## Ti2SiGe (Pmma)
PBEsol results
remark: without LO-TO splitting
ω_max(Γ): 403 cm-1

## Mg₄O₅Zn (R3̄m, rhombohedral)
SevenNet-l3i5 (machine-learned potential) results
remark: without LO-TO splitting
ω_max(Γ): 608 cm-1

## B1 zinc monoxide, +4.5% biaxial strain in the (001) plane
PBE results
remark: without LO-TO splitting
ω_max(Γ): 377 cm-1
experiment: ZnO (P63mc): highest zone-centre phonon 552 cm⁻¹ (the silent B1 mode, at 10 K, by inelastic neutron scattering, on a single crystal)

## GeBiInS4 (I-4m2)
PET-OMat-S (machine-learned potential) results
remark: without LO-TO splitting
ω_max(Γ): 240 cm-1

## Th2BiN2 (I4/mmm), at 4 GPa
PET-OMat-S (machine-learned potential) results
remark: without LO-TO splitting
ω_max(Γ): 559 cm-1

## AgBrClNa (R3m, rhombohedral)
PBE+D3 results
remark: without LO-TO splitting
ω_max(Γ): 175 cm-1

## BaLi₂ (P6/mmm, hexagonal)
PBE+D3 results
remark: without LO-TO splitting
ω_max(Γ): 266 cm-1

## InN₂Sc (C2/m, monoclinic), +1.5% shear strain between [001] and [010]
PBEsol results
remark: without LO-TO splitting
ω_max(Γ): 583 cm-1